Simulation summary

We ran PBEsol on RuNiSi4 (R-3m, No. 166) (constrained to the RuIrSi4 lattice) and found that its density of states within about 0.2 eV of the Fermi energy is 0.452 states/eV per atom.

We ran PBEsol on FeCo3 (P4/mmm, No. 123) and found that its formation energy from the elements is 0.03 eV per atom.

When Zn2BiBr (R3m, No. 160) is calculated with r2SCAN+D3(BJ), the density of states within about 0.2 eV of the Fermi energy is 0.140 states/eV per atom.

We ran PBEsol on an ultrathin sheet of SnPt2S6 and found that its electron affinity (EA) is 4.36 eV.

When CsSn2Cl5 (I4/mcm, No. 140) is calculated with PBE, the calculated min. direct gap is 3.174 eV.

When ordered Cd0.5Zn0.5S (P3m1, No. 156) is calculated with PET-OMAD-S (machine-learned potential) (remark: without LO-TO splitting), the highest Γ-point phonon frequency is 322 cm⁻¹.

We ran PBEsol on β-MoSi2 (P6222) and found that its second-order elastic constant C44 is 147.9 GPa, its Poisson's ratio (Hill) is 0.211, its speed of sound (longitudinal, polycrystalline) is 8.254 km/s, its speed of sound (shear waves, polycrystal) is 4.997 km/s and its Θ_D (elastic) is 695.1 K. Experiment gives MoSi2 (I4/mmm) a Debye temperature of 684 K. Experiment gives MoSi2 (tetragonal, I4/mmm) a Poisson's ratio of 0.165 (298 K, about 95% dense, 5.966 g/cc).

When gallium oxide (R3m, No. 160) is calculated with MS2 (remark: doubtful: it includes the strain energy of another functional's geometry), the total-energy difference E − E_C2/m is 63.70 meV/atom.

We ran PBEsol on InBTeF4 (F-43m) and found that its average volume per atom is 15.1 A^3/atom.

We ran MACE-MPA-0 (machine-learned potential) on SbFeO3 (R3m, No. 160) (remark: not the ground state) and found that its second-order elastic constant C11 is 165.4 GPa, its second-order elastic constant C12 is 87.32 GPa, its second-order elastic constant C13 is 26.90 GPa, its second-order elastic constant C33 is 114.7 GPa and its second-order elastic constant C44 is -1.79 GPa.

When PbSrRu2O6 (Amm2, No. 38) is calculated with WC, the density of states within about 0.2 eV of the Fermi energy is 0.580 states/eV per atom.

We ran PET-OMat-S (machine-learned potential) on TaIrSi (Pnma, No. 62) and found that its average volume per atom is 14.9 A^3/atom. Measurements on it find a volume of 14.64 Å³/atom (diffraction).

When HfTi3O8 (Cmmm) (+1.5% uniaxial strain along [010]) is calculated with LDA, the calculated bandgap is 1.93 eV.

We ran PBE on TaVO5 (Pm) (remark: doubtful) and found that its electron effective mass is 0.74 mₑ.

We ran PBE on BC2P (P222_1, No. 17) (uniaxial strain ∥ [100]: -3.6%) and found that its average volume per atom is 8.2 A^3/atom.

When LaNbC2 (P4/mmm, No. 123) (constrained to the ScNbC2 lattice) is calculated with PBEsol, the mean NN distance is 2.232 angstrom and the ⟨d_NN⟩ (La site, 6-fold coordination) is 2.249 angstrom.

We ran PBEsol on an ultrathin sheet of molybdenum disulfide (strained +2.4% along both in-plane axes) (remark: without LO-TO splitting) and found that its highest Γ-point phonon frequency is 461 cm⁻¹.

When In2GaAlO6 (R3, No. 146) (under an applied pressure of 7.5 GPa) is calculated with r2SCAN, the average volume per atom is 10.2 A^3/atom.

When SnSi5C6 (P3m1) is calculated with r2SCAN, the minimum optical phonon frequency ω_min at the Γ point (imaginary modes negative) is 94.84 cm⁻¹ and the direction-averaged optical dielectric constant is 7.033.

We ran PBE on mercury sulfide (P6_3/mmc, No. 194) and found that its density of states within about 0.2 eV of the Fermi energy is 0.196 states/eV per atom and its mean magnitude of the group velocity on the Fermi surface is 4.225 10⁵ m/s.

When ReSTe (P-6m2, No. 187) (under an applied pressure of 4 GPa) is calculated with r2SCAN+rVV10, the density of states within about 0.2 eV of the Fermi energy is 0.585 states/eV per atom, the DOS spin polarization near E_F is 25.66 % and the maximum local spin moment is 0.756 μB.

When an ultrathin sheet of GeBiSbTe4 is calculated with LDA (remark: doubtful), the valence band maximum below the vacuum level is 5.38 eV.

When Pb2HfZrO6 (P4/mmm, No. 123) (under an applied pressure of 3 GPa) is calculated with PBEsol, the minimum optical phonon frequency ω_min at the Γ point (imaginary modes negative) is -125.7 cm⁻¹.

We ran PET-OMAD-S (machine-learned potential) on HfSnS4 (P2/m, No. 10) (remark: doubtful: it includes the strain energy of another functional's geometry) and found that its formation energy from the elements is -0.97 eV per atom.

We ran GW (G₀W₀@PBE) on SnPbO2 (Cmc2_1, No. 36) (biaxial ε_∥ = +4.5%, (001) plane) and found that its calculated min. direct gap is 2.008 eV.

We ran PBE on indium(I) selenide (I4/mmm, No. 139) (constrained to the Ag2Se lattice) (remark: doubtful) and found that its density of states within about 0.2 eV of the Fermi energy is 0.398 states/eV per atom and its mean magnitude of the group velocity on the Fermi surface is 6.281 10⁵ m/s.

When MoCo (P4/mmm) is calculated with LDA, the total magnetic moment per atom is 0.62 μ_B/atom.

We ran PBE on alpha-iron(III) fluoride and found that its total magnetic moment per atom is 0.00 μ_B/atom.

When ordered CdSe0.5S0.5 (P-4m2, No. 115) (uniaxial strain ∥ [100]: +1%) is calculated with LDA, the calculated bandgap is 0.53 eV.

When PbZnSSe (Pmm2, No. 25) is calculated with PET-OMat-S (machine-learned potential), the formation energy from the elements is -0.45 eV per atom.

We ran BLYP on LiIn2Sn (Fm-3m, No. 225) and found that its average volume per atom is 28.6 A^3/atom.

We ran GW (G₀W₀@PBE) on wurtzite MgS (P63mc) (started as wurtzite) and found that its calculated min. direct gap is 5.131 eV.